First-principles data

Task: estimate the r2SCAN result for orthorhombic Ir2Ti2La [Fmmm].
Answer: density of states within about 0.4 eV of the Fermi energy 0.871 states/eV per atom

Q: What does GW (G₀W₀@HSE06) give for triclinic SrB2SiS6 [P1] (lattice fixed to that of BaB2SiS6)?
A: The computed band gap is 4.6 eV.

Task: estimate the PBEsol result for tetragonal Cu3AsS4 [I-42m] (+1% uniaxial deformation along [100]).
Answer: density of states within about 0.2 eV of the Fermi energy 0.186 states/eV per atom, strain energy 0.335 meV/atom and uniaxial stress (tension positive) 0.592 GPa

Task: estimate the HISS result for hexagonal VSi2 [P6_222] (lattice fixed to that of HfSi2).
Answer: computed band gap 0.0 eV

Q: What does PET-OMAD-S (machine-learned potential) give for monoclinic MgGeO3 [C2/m]?
A: The B_0 is 124 GPa.
Experimentally, MgGeO3 (ilmenite, R-3) has a bulk modulus of 195 GPa.

Q: What does r2SCAN give for orthorhombic ordered Hf0.5Ti1.5N [Imma]?
A: The lattice parameter a is 6.168 Å, the b-axis length is 6.996 Å, the unit cell dimension c is 7.271 Å, the ρ_calc is 7.412 g/cm³ and the mean nearest-neighbour distance is 2.097 Å.

Task: estimate the HSE06 result for rhombohedral Mg2SrSb2O8 [R-3].
Answer: computed band gap 3.7 eV

Task: estimate the LDA (VWN) result for rhombohedral Pd3PtSr2 [R-3m] (under biaxial strain of +1.6% in the (10-10) plane).
Answer: density of states within about 0.2 eV of the Fermi energy 0.567 states/eV per atom

Q: What does PBEsol give for monoclinic Mg3BeTe4 [Cm] (-0.5% uniaxial deformation along [010])?
A: The lowest optical-branch frequency at the BZ center (negative for an imaginary mode) is 36.61 cm^-1, the average ε_∞ is 6.160 and the n_avg (long-wavelength limit, mean over directions) is 2.482.

Task: estimate the PBEsol result for cubic VAg3Te4 [P-43m] (+2% (110) biaxial strain, out-of-plane dimension fixed).
Answer: lowest optical-branch frequency at the BZ center (negative for an imaginary mode) 37.71 cm^-1

Q: What does optB88-vdW give for MgCd3S3Se [P3m1] (at 4 GPa)?
A: The lowest optical-branch frequency at the BZ center (negative for an imaginary mode) is 26.88 cm^-1.

Task: estimate the PBEsol result for tetragonal SnZrS4 [I-4].
Answer: low-frequency dielectric constant 10

Task: estimate the r2SCAN result for cubic AlRu3 [Fm-3m].
Answer: cell volume per atom 14 Å^3/atom

Task: estimate the MACE-MPA-0+D3(BJ) (machine-learned potential) result for NaKH2 [R3m] (remark: doubtful: the cell is unstable against strain in DFT).
Answer: elastic modulus C11 30.35 GPa, elastic modulus C12 11.42 GPa, elastic modulus C13 5.50 GPa, elastic modulus C33 70.16 GPa and elastic modulus C44 -5.50 GPa

Task: estimate the PBEsol result for orthorhombic InAgLiCl3 [Imm2] (remark: doubtful: the cell and its end members may not have kept one structure).
Answer: excess enthalpy over a mechanical mixture of Immm Li2InCl3 and Immm Ag2InCl3 4.299 meV/atom

Q: What does MACE-MPA-0 (machine-learned potential) give for CsKSn2O3 [C2]?
A: The formation energy per atom is -1.5 eV atom⁻¹.

Q: What does LDA give for B1 LiCl?
A: The cell volume per atom is 15 Å^3/atom.
As measured, LiCl (Fm-3m) has a volume of 17.00 Å³/atom (diffraction).

Task: estimate the MEAM (force field) result for L12 CoNi3 [Pm-3m] (+2.4% (001) biaxial strain, out-of-plane dimension fixed) (remark: without LO-TO splitting).
Answer: maximum zone-center phonon frequency (no LO-TO splitting) 291 cm^-1

Task: estimate the HSE06 result for orthorhombic AlIn2Ca3 [Cmmm].
Answer: cell volume per atom 28 Å^3/atom

Q: What does HSE06+D3(BJ) give for SrCdAsI [R-3m] (+1% biaxial strain in the (0001) plane)?
A: The lowest optical-branch frequency at the BZ center (negative for an imaginary mode) is 31.81 cm^-1.

Task: estimate the HSE06 result for cubic Lu2Si2O7 [Fd-3m].
Answer: cell volume per atom 10 Å^3/atom
Measurements on Lu2Si2O7 (C2/m) find a volume of 12.51 Å³/atom (293 K, diffraction).

Task: estimate the r2SCAN result for Na2ZnO2 [R-3m].
Answer: lowest optical-branch frequency at the BZ center (negative for an imaginary mode) 102.0 cm^-1

Task: estimate the r2SCAN result for AlInS2 [R-3m] (remark: without LO-TO splitting).
Answer: maximum zone-center phonon frequency (no LO-TO splitting) 392 cm^-1

Q: What does HSE06 give for triclinic ordered BaGaAlSe1.5S2.5 [P1]?
A: The computed band gap is 3.4 eV.